Simulation summary

DFT (LDA) predicts that YGaAl2N4 (C2/m) has a hole effective mass (harmonic mean over directions) of 0.465 mₑ.

PBE+U gives Cl3NiRb (P63/mmc) (uniaxially strained by +2% along [0001]) a net magnetization of 0.40 μ_B/atom.

Measurements on unstrained Li2S (Fm-3m) find a highest zone-centre phonon of 373 cm⁻¹ (powder, Raman spectroscopy). DFT (PBEsol) gives cubic Li2S (under biaxial strain of -2% in the (001) plane) (remark: without LO-TO splitting) a highest phonon wavenumber at q = 0 (without LO–TO splitting) of 408 cm-1.

DFT (PBEsol) predicts that N3NbTa2 (P-6) (under biaxial strain of +1% in the (0001) plane) has a unit-cell edge length a of 5.239 angstrom, a cell length c of 2.883 angstrom, a density ρ of 12.04 g/cm^3, an average nearest-neighbor distance ⟨d_NN⟩ of 2.086 angstrom, a shortest Ta–neighbor distance in the first coordination shell of 2.046 angstrom and a largest Ta–ligand distance in the first coordination shell of 2.158 angstrom.

PBEsol+U predicts that a two-dimensional crystal of Br3ClCr2I2 has a maximum site-projected spin moment of 3.199 μ_B.

DFT (PBE) predicts that AgCd2FeTe4 (Cm) (under biaxial strain of +1% in the (001) plane) has an electronic density of states near the Fermi level (within about 0.2 eV) of 0.565 states/eV per atom, a spin polarisation of the electronic states near the Fermi level of -32.51 %, a maximum site-projected spin moment of 3.245 μ_B, a strain-induced change in total energy of 0.772 meV atom⁻¹ and a direction-averaged in-plane stress σ_ip (positive for tension) of 0.429 GPa.

RPBE gives Ni2InSb (Pmn21) (-4.5% uniaxial strain along [001]) a mean atomic volume of 17.3 A^3/atom.

DFT (PBE) gives AlN2Sc (Cm) a mean atomic volume of 12.3 A^3/atom.

DFT (r2SCAN) predicts that AsIn8PSb6 (Imm2) (uniaxially strained by +1.5% along [100], zero transverse strain) (remark: doubtful: the gap is so narrow that the bands may be crossed or inverted) has a calculated smallest valence-to-conduction band gap at the same k-point of 0.035 eV.

DFT (PBE) gives Co4IrMg7 (Cm) a net magnetization of 0.00 μ_B/atom.

DFT (PBE) gives B9La7Ni2Os2 (C2/m) a maximum site-projected spin moment of 0.000 μ_B.

In experiments on Cl2Cu (C2/m), the formation enthalpy is -220 kJ/mol (298 K). DFT (LDA) gives Cl2Cu (Fm-3m) a ΔE_f of -0.30 eV per atom.

DFT (r2SCAN) predicts that CoCu2Ni (Cmmm) has an electronic density of states near the Fermi level (within about 0.2 eV) of 0.793 states/eV per atom, an average band velocity magnitude at E_F of 3.378 10⁵ m/s, a spin polarisation of the electronic states near the Fermi level of -61.15 % and a maximum site-projected spin moment of 1.957 μ_B.

Experiment gives ZnGeN2 (Pna21) a highest zone-centre phonon of 785.9 cm⁻¹ (single crystal, polarized micro-Raman). PBE+D3(BJ) gives ZnGeN2 (R3m) (remark: without LO-TO splitting) a highest phonon wavenumber at q = 0 (without LO–TO splitting) of 739 cm-1.

HSE06@PBE gives Cd4SSeTe2 (P3m1) (under biaxial strain of -0.75% in the (0001) plane) a calculated bandgap energy of 0.78 eV.

DFT (LDA) gives SiSn (Pmma) (uniaxially strained by -2% along [010]) a unit-cell edge length a of 4.151 angstrom, a unit cell dimension b of 4.136 angstrom, a cell length c of 6.031 angstrom, a density ρ of 4.707 g/cm^3, an average nearest-neighbor distance ⟨d_NN⟩ of 2.488 angstrom and a shortest Si–neighbor distance in the first coordination shell of 2.417 angstrom.